Calculated properties

| compound | symmetry | system | measured | theory | remark | result |
|---|---|---|---|---|---|---|
| zinc mercury oxide ZnHgO2 | #15 | - | - | HSE06 hybrid DFT | - | mean atomic volume 13 A^3/atom |
| Mg-Sc-Fe-Co compound MgSc3FeCo | #139 | - | - | r²SCAN+rVV10 | - | formation energy -0.1 eV/atom |
| magnesium cadmium mercury selenide Mg2CdHgSe4 | #6 | (100) biaxial strain, ε = +1% | - | DFT (PBEsol) | - | lowest zone-center optical phonon frequency (negative if imaginary) 21.67 cm⁻¹ |
| barium aluminum tantalum oxide Ba2AlTaO6 | #225 | - | - | HSE06 hybrid DFT | doubtful | mh* (harmonic average over directions) 1.186 m₀ |
| Ti6BSi2 | #189 | - | - | BLYP | doubtful: it includes the strain energy of another functional's geometry | formation energy -0.5 eV/atom |
| ramsdellite-type TiO2 | - | - | volume 11.43 Å³/atom (diffraction) | DFT-LDA | - | mean atomic volume 11 A^3/atom |
| Ti2S | P63/mmc | - | Ti2S (Pnnm): band gap 0 eV (metallic, no gap) | HSE12 | - | calculated band gap Eg 0.0 eV |
| lithium barium telluride Li2BaTe2 | #139 | - | - | HSE06 hybrid DFT | - | cell length a 4.403 Å; c lattice constant 14.61 Å; mass density 4.766 g/cm^3; mean NN distance 2.956 Å |
| Rh-Ag compound RhAg4 | #87 | uniaxial strain ε = +1.2% along [001] | - | PET-OMat-S (machine-learned potential) | - | E(ε) − E(0) 0.444 meV per atom; σ (uniaxial, tension positive) 0.724 GPa |
| Zn2BiS | R-3m | - | - | SevenNet-l3i5 (machine-learned potential) | - | lowest zone-center optical phonon frequency (negative if imaginary) -40.73 cm⁻¹ |
| Sc4Se3STe2 | #5 | (010) biaxial strain, ε = +1% | - | r2SCAN meta-GGA | - | lowest zone-center optical phonon frequency (negative if imaginary) 32.82 cm⁻¹; average high-frequency dielectric constant 9.258; long-wavelength index of refraction (isotropic average) 3.043 |
| Ca3BeN2O | P4/mmm | - | - | PBE0+SOC | - | calculated Eg^dir 3.049 eV |